First-principles data

GGA-PBE predicts that ZrOs$_3$B$_2$ (space group P6/mmm) has an E$_{form}$ of -0.33 eV per atom. HSE gives Tl$_4$Nb$_4$O$_{13}$ (space group R3m) an E$_{form}$ of -2.02 eV per atom. r²SCAN predicts that LiFe$_2$N$_2$ (space group Cc) has a net spin moment of 0.00 μ_B/atom. HSE predicts that CsAu$_2$N (space group Fd$\bar{3}$m) has a computed electronic band gap of 2.17 eV. HSE predicts that monoclinic GaAlO$_3$ (space group C2/m) has a computed direct gap E$_g$^dir of 5.20 eV. Experiment gives GaAlO3 (alloy, R-3c) a band gap of 6.45 eV (film, XPS energy-loss onset). GGA-PBE predicts that KRu$_2$Si$_2$ (space group I4/mmm) has a net spin moment of 0.00 μ_B/atom. PBEsol with the coupling to phonons gives Th$_3$Si$_2$ (space group P4/mbm) a γ of 13.94 mJ/(mol K²). HSE predicts that B$_2$SeS$_2$ (space group Cm) has a computed electronic band gap of 2.83 eV. r²SCAN predicts that GdCo$_4$B (space group P6/mmm) has a density ρ of 8.99 g/cm³, a signed distance to the hull of all other phases (positive above) of 51 meV atom⁻¹, a cohesive energy of the solid of 5.04 eV per atom and an electronic density of states at the Fermi level N(E$_F$) of 0.99 per eV per atom. r²SCAN predicts that VW2CrB6 (space group Amm2) has a density ρ of 10.04 g/cm³, a cohesive energy of the solid of 6.59 eV per atom and an electronic density of states at the Fermi level N(E$_F$) of 0.37 per eV per atom. r²SCAN predicts that ReFeB (space group Pnma) has a computed electronic band gap of 0.00 eV. r2SCAN+rVV10 gives Na$_2$Ba$_3$C$_6$S$_4$ (space group R$\bar{3}$m) a computed electronic band gap of 0.00 eV. DD-r2SCANH with spin-orbit coupling predicts that Ge$_2$HS$_4$Cl (space group P1) has a computed electronic band gap of 4.89 eV. GGA-PBE gives TlFeBr$_3$ (space group Amm2) a computed direct gap E$_g$^dir of 0.18 eV. HSE predicts that Hf$_2$NbO$_5$N (space group Cc) has a computed electronic band gap of 4.04 eV. GGA-PBE predicts that MgZnBe$_4$N$_4$ (space group R$\bar{3}$m) has a net spin moment of 0.00 μ_B/atom. r2SCAN+rVV10 predicts that RbLa$_2$Br$_5$ (space group I4/mcm) has an E$_{form}$ of -2.03 eV per atom. r²SCAN predicts that CrNiSb2 (space group P-3m1) has a largest site-resolved magnetic moment of 3.46 μ_B, a magnetization of 0.00 T, a magnitude of the spin polarization at the Fermi level of 0.0 % and an energy advantage of parallel spin alignment over the best alternative arrangement of -22 meV per magnetic atom. r²SCAN gives Pb$_3$Ta$_2$Se$_3$ (space group P$\bar{6}$m2) (treated as non-magnetic) a density ρ of 10.28 g/cm³, a cohesive energy of the solid of 4.50 eV per atom and an electronic density of states at the Fermi level N(E$_F$) of 0.45 per eV per atom. GGA-PBE predicts that BaCrS$_2$ (space group Cmcm) has a volume of 25.4 Å³/atom. r2SCAN+rVV10 predicts that CsTaB$_2$O$_6$ (space group Amm2) has an E$_{form}$ of -2.82 eV per atom. r²SCAN gives CuTiS$_2$ (space group Pnma) (treated as non-magnetic) a volume of 16.2 Å³/atom. r²SCAN gives BaAg$_2$O$_4$ (space group I4$_1$/a) an E$_{form}$ of -1.07 eV per atom. GGA-PBE gives MgSnF$_6$ (space group R$\bar{3}$) a density ρ of 3.57 g/cm³, a signed distance to the hull of all other phases (positive above) of -100 meV atom⁻¹ and a cohesive energy of the solid of 4.34 eV per atom.